Calculated properties

compound; space group; theory; remark; result; experiment
erbium aluminum garnet (Er₃Al₅O₁₂); Ia-3d; PBE0; -; lattice constant a 11.931 Å; a = 11.98 Å (garnet)
Cr₂Sr₃O₈; R-3m; r2SCAN meta-GGA; -; net magnetic moment 0.15 μB per atom; Cr2Sr3O8 (monoclinic, orbitally ordered, C2/c): saturation moment per atom 0.1515 μB (single crystal, in a saturating field, 1.5 K, pulsed high-field magnetisation)
matlockite-type strontium fluorochloride; -; r2SCAN0; -; "isotropic shear modulus 28.5 GPa; isotropic Young's modulus 73.0 GPa; isotropic Poisson's ratio 0.281; elastic constant C11 97.7 GPa; elastic constant C12 28.9 GPa; elastic constant C13 42.6 GPa"; C11 93.8 GPa (ultrasonic and Brillouin scattering), C12 29.6 GPa (ultrasonic and Brillouin scattering)
cubic CsPbCl3; Pm-3m; vdW-DF-cx; -; "isotropic shear modulus 10.5 GPa; isotropic Young's modulus 27.5 GPa; isotropic Poisson's ratio 0.309; elastic constant C11 57.8 GPa; elastic constant C12 7.2 GPa; elastic constant C13 7.2 GPa"; shear modulus 5.67 GPa (cubic perovskite, single crystal, 323 K, isotropic Hill average from single-crystal elastic constants, ultrasonic pulse), Poisson's ratio 0.373 (cubic perovskite, 323 K, Hill average of single-crystal constants, pulse ultrasonic elastic constants)
α-ferric oxide; R-3c; MS2; -; spin moment of Fe 0.86 μB; ordered moment 5 μB (α, corundum, for Fe, approximate, neutron diffraction)
FeCr2O4; Fd-3m; rev-vdW-DF2; -; bulk modulus 186 GPa; bulk modulus 203.7 GPa (298 K, adiabatic)
kesterite-type copper zinc germanium sulfide; -; MS2; -; "lattice constant a 5.301 Å; lattice constant c 10.520 Å"; a = 5.343, c = 10.511 Å (295 K, neutron powder Rietveld refinement)
Tb₂Ba₃P₄S₁₆; Pbcn; DFT-LDA; -; "lattice constant a 18.636 Å; lattice constant b 10.055 Å; lattice constant c 12.361 Å"; a = 19.113, b = 10.261, c = 12.616 Å (293 K, diffraction, on the paper's own axes)
tetraberyllium boride (Be₄B); P4/nmm; BLYP; -; formation energy -0.07 eV per atom; formation enthalpy -18.8 kcal/mol (298 K)
Pb₃Sc₅; P6₃/mcm; r2SCAN+D4; -; formation energy -0.61 eV per atom; formation enthalpy -490 kJ/mol (give or take 0.03, by direct synthesis calorimetry)
scheelite-type SrMoO4; I41/a; GGA-PBE; -; highest phonon at Γ with LO-TO splitting 884 cm⁻¹; -
tetragonal potassium azide; -; PBE+D3; of the electrons alone, at long wavelengths; "refractive index 1.60; birefringence 0.233"; size of the birefringence 0.14 (at 589 nm, approximate value)
clinopyroxene calcium magnesium metasilicate; -; B3LYP; -; bulk modulus 102 GPa; bulk modulus 113 GPa (clinopyroxene, elasticity measurement)
platinum diarsenide (PtAs₂); Pa-3; BLYP; -; "longitudinal speed of sound 4.58 km/s; transverse speed of sound 2.71 km/s; Debye temperature 328 K"; Debye temperature 325 K (approximate)
nickel orthovanadate (Ni₃V₂O₈); Cmce; RPBE; -; bulk modulus 116 GPa; bulk modulus 139 GPa (orthorhombic kagome staircase, 300 K, high-pressure synchrotron powder XRD)
Mn₂Ti; P6₃/mmc; PBE+D3; -; net magnetic moment 0.00 μB per atom; -